compound; symmetry; system; functional; remark; ω_max(Γ) [1/cm]; experimental value
Hf3ZrO8; P-42m; -1.2% biaxial strain in the (001) plane; PET-MAD-S 1.6+D3(BJ) (machine-learned potential); without LO-TO splitting; 752; -
C; Fd-3m; -3% uniaxial strain along [001], other dimensions held; LDA; without LO-TO splitting; 1377; unstrained C (diamond, Fd-3m): highest zone-centre phonon 1332 cm⁻¹ (single crystal, Raman)
C2MoSi; P3m1, No. 156; -; PET-MAD-S 1.6 (machine-learned potential); without LO-TO splitting; 763; -
FeKO6Zr2; P4/mmm, No. 123; -; CHGNet 0.3.0 (machine-learned potential); without LO-TO splitting; 785; -
V2MoRu; Fm-3m; at 4.5 GPa; MACE-MPA-0 (machine-learned potential); without LO-TO splitting; 261; -
Al2NP; P3m1, No. 156; +6.75% [0001]/[1-100] shear strain; r2SCAN; without LO-TO splitting; 665; -
As3GaIn2; I-4m2, No. 119; at the lattice parameters of In2GaSb3; PET-OMat-S (machine-learned potential); without LO-TO splitting; 177; -
trigonal BaSi2; P-3m1; -1.5% biaxial strain in the (0001) plane; PBE; without LO-TO splitting; 415; BaSi2 (orthorhombic, Pnma): highest zone-centre phonon 486 cm⁻¹ (film, Raman microscopy)
PbSb2O6; P-31m; at 1.5 GPa; PBE; without LO-TO splitting; 628; -
cuprite (Cu2O); -; -; vdW-DF-C09; without LO-TO splitting; 657; highest zone-centre phonon 605 cm⁻¹ (cuprite, single crystal, infrared reflectance with Kramers-Kronig transformation)
Br2Cr; C2/m, No. 12; external pressure of 1.5 GPa; LDA; "not the ground state; doubtful: it relaxed to a cell whose proportions differ from the given one's by over 8%; without LO-TO splitting"; 248; -
As2In3P; Pmm2, No. 25; under biaxial strain of +1% in the (001) plane; MACE-MPA-0 (machine-learned potential); without LO-TO splitting; 309; -
AlAuSe2; -; free-standing 2D crystal; MACE-MPA-0 (machine-learned potential); "doubtful: it relaxed to a cell whose proportions differ from the given one's by over 8%; without LO-TO splitting"; 353; -
wurtzite SiGe; P63mc; -2.4% uniaxial strain along [0001]; PBE; without LO-TO splitting; 412; Si0.5Ge0.5 (diamond-type random alloy, Fd-3m): highest zone-centre phonon 490 cm⁻¹ (film, 300 K, Raman scattering)
CdGe2O6Zn; R3, No. 146; -; MACE-MPA-0 (machine-learned potential); without LO-TO splitting; 648; -
AlTi; P4/nmm, No. 129; -1% strain applied along the [100] axis; MEAM (force field); without LO-TO splitting; 359; -
Al6AsN5; P3m1, No. 156; -; SevenNet-0 (machine-learned potential); "doubtful: it relaxed to a cell whose proportions differ from the given one's by over 8%; without LO-TO splitting"; 746; -
As2In5P2Sb; R3m, No. 160; -; GFN1-xTB (tight binding); without LO-TO splitting; 336; -
AlN3Sc2; Immm, No. 71; +6.75% [001]/[100] shear strain; PET-OMAD-S (machine-learned potential); without LO-TO splitting; 678; -
ordered Mo0.5W0.5Te2; -; free-standing 2D crystal, ε_biax = -1.5% in plane; PET-MAD-S 1.6 (machine-learned potential); without LO-TO splitting; 272; -
CGe4Si4Sn; R3m, No. 160; -; PET-OMAD-S (machine-learned potential); without LO-TO splitting; 728; -
KLiTe; P4/nmm; -2% biaxial strain in the (001) plane; PBE; without LO-TO splitting; 334; -
In4GaPSb4; Cm; -; MACE-MPA-0 (machine-learned potential); without LO-TO splitting; 309; -
NiPtSi; F-43m, No. 216; external pressure of 10 GPa; PBEsol; without LO-TO splitting; 307; -
GaO4V; Cmmm, No. 65; -; PET-MAD-S 1.6 (machine-learned potential); without LO-TO splitting; 808; -
alpha-quartz O2Si; P3121, No. 152; external pressure of 5 GPa; non-SCC DFTB (tight binding); without LO-TO splitting; 1153; O2Si (P3221) at ambient pressure: highest zone-centre phonon 1157 cm⁻¹ (1.5 K, infrared reflectivity fit)
cubic perovskite O3SrTi; -; -; PBEsol; without LO-TO splitting; 535; highest zone-centre phonon 546 cm⁻¹ (cubic perovskite, earlier experimental reports)
Sn2SeTe; P4/mmm; on the lattice of Ge2SeTe; r2SCAN; without LO-TO splitting; 158; -
Al2BaO6Ti; P4/mmm, No. 123; -; MACE-MPA-0 (machine-learned potential); without LO-TO splitting; 895; -
Ga3AlPSb3; Cm; -; PET-MAD-S 1.6 (machine-learned potential); without LO-TO splitting; 403; -
ordered Hg0.5Zn0.5S; P3m1, No. 156; -; MACE-MPA-0+D3(BJ) (machine-learned potential); without LO-TO splitting; 325; -
cubic Ag2O; Pn-3m, No. 224; -; PBEsol; without LO-TO splitting; 566; highest zone-centre phonon 540 cm⁻¹ (powder, 300 K, far-infrared absorption)